Computed values

Compound, Symmetry, System, expt., Theory, Result
Tb2SeS3, Cc, -, -, r2SCAN meta-GGA, calculated density 6.44 g/cc
RaTiO3, Cmcm, -, -, r2SCANh, computed band gap 4.39 eV
P5N5Br10, "P1, #1", -, -, r2SCAN+rVV10, net magnetic moment μ 0.00 μB per atom
manganese rhodium arsenide (Mn4Rh5As), "P4/m, #83", -, -, r2SCAN meta-GGA, largest atom-resolved magnetic moment 3.91 μB; saturation magnetization 1.53 T; absolute spin polarisation at the Fermi level 52 %; magnetic energy difference ΔE = E_other − E_FM (lowest-energy other order) 28.4 meV per magnetic atom
Y(OH)F2·H2O, "Pnma, #62", -, -, r2SCAN+rVV10, atomic volume 8.9 Å³ per atom
WRePt2 intermetallic, "Cmcm, #63", -, -, r2SCAN meta-GGA, bulk elastic modulus 335 GPa
GeI2Br, C2/m, -, -, HSE06 hybrid DFT, computed minimum direct band gap 3.03 eV
PtI3Cl, P-1, -, -, HSE06 hybrid DFT, computed minimum direct band gap 1.60 eV
Cs2TeO3, P321, -, -, r2SCAN+rVV10, net magnetic moment μ 0.00 μB per atom
cesium lanthanum bromide (Cs2LaBr5), "Pnma, #62", -, -, HSEsol, E_form -2.15 eV/atom
potassium beryllium phosphide (K4BeP2), "R-3m, #166", -, -, HSE06 hybrid DFT, computed minimum direct band gap 1.93 eV
rubidium barium osmium oxide (Rb2BaOsO6), "R-3, #148", -, -, HSE06 hybrid DFT, computed minimum direct band gap 2.30 eV; calculated density 5.62 g/cc
cubic perovskite lanthanum gallate, -, -, LaGaO3 (Pnma): band gap 4.4 eV, r2SCAN meta-GGA, computed minimum direct band gap 4.13 eV
cesium palladium oxide (Cs2PdO2), "C2/m, #12", nonmagnetic calculation, -, r2SCAN+rVV10, atomic volume 20.8 Å³ per atom
potassium tungsten fluoride (KWF6), "Immm, #71", -, -, r2SCAN+U, atomic volume 23.4 Å³ per atom
potassium lithium copper fluoride (K2LiCuF6), "Fm-3m, #225", -, -, r2SCAN meta-GGA, calculated density 3.54 g/cc; E_coh per atom 3.88 eV/atom
rubidium rhenium fluoride (Rb2ReF6), "P-3m1, #164", -, -, HSE06 hybrid DFT, computed minimum direct band gap 4.17 eV
gadolinium monotelluride, "Pm-3m, #221", -, -, DFT (PBE), largest atom-resolved magnetic moment 7.29 μB; saturation magnetization 1.60 T; absolute spin polarisation at the Fermi level 69 %; magnetic energy difference ΔE = E_other − E_FM (lowest-energy other order) 57 meV per magnetic atom
tantalum nickel silicide (TaNiSi), "Pnma, #62", -, -, r2SCAN meta-GGA, E_form -0.71 eV/atom
zinc chromate, "Cmcm, #63", -, -, r2SCAN meta-GGA, atomic volume 11.9 Å³ per atom
CrB-type YGe, Cmcm, -, -, r2SCAN meta-GGA, bulk elastic modulus 85 GPa
CaMgAu2 intermetallic, "P2_1/m, #11", -, -, r2SCAN meta-GGA, E_form -0.70 eV/atom
LaNi2Be3 intermetallic, "P6/mmm, #191", -, -, r2SCAN meta-GGA, largest atom-resolved magnetic moment 0.04 μB; saturation magnetization 0.03 T; absolute spin polarisation at the Fermi level 1 %; magnetic energy difference ΔE = E_other − E_FM (lowest-energy other order) 0.0 meV per magnetic atom
BaCu2Sn2 intermetallic, "C2/m, #12", compare: mixture, -, DFT (PBEsol), volume V from the PBE functional revised for solids (PBEsol) 23.21 Å³ per atom; energy of formation ΔE_f (GGA-PBEsol) -0.374 eV/atom
YBO3, Cm, no spin, -, r2SCAN meta-GGA, shear modulus 90 GPa; Young's modulus 228 GPa
tungsten tetrachloride, "P2_1/c, #14", -, "WCl4 (rhombohedral): formation enthalpy -443.5 kJ/mol, or -0.9193 eV/atom (298 K)", r2SCAN+U+rVV10, E_form -0.94 eV/atom
ThCdTl2, P4/mmm, -, -, r2SCAN meta-GGA, computed band gap 0.00 eV
Si2B2O7, Cm, -, -, HSE06 hybrid DFT, computed minimum direct band gap 7.53 eV; calculated density 1.54 g/cc; energy relative to the most stable decomposition products 15 meV/atom
manganese cobalt germanide (MnCo2Ge2), "P-3m1, #164", -, -, r2SCAN meta-GGA, calculated density 7.91 g/cc; E_coh per atom 4.17 eV/atom; total density of states (TDOS) at E_F 0.50 per eV per atom
cesium barium iodide (CsBa2I5), "Cmcm, #63", -, -, DFT (PBE), E_form -1.74 eV/atom
potassium iron cobalt arsenide (KFeCoAs2), "P4/nmm, #129", -, -, r2SCAN meta-GGA, atomic volume 20.1 Å³ per atom
Be3CrO5H, P-3m1, -, -, r2SCAN+rVV10, calculated density 3.61 g/cc; energy relative to the most stable decomposition products 41 meV/atom; E_coh per atom 5.76 eV/atom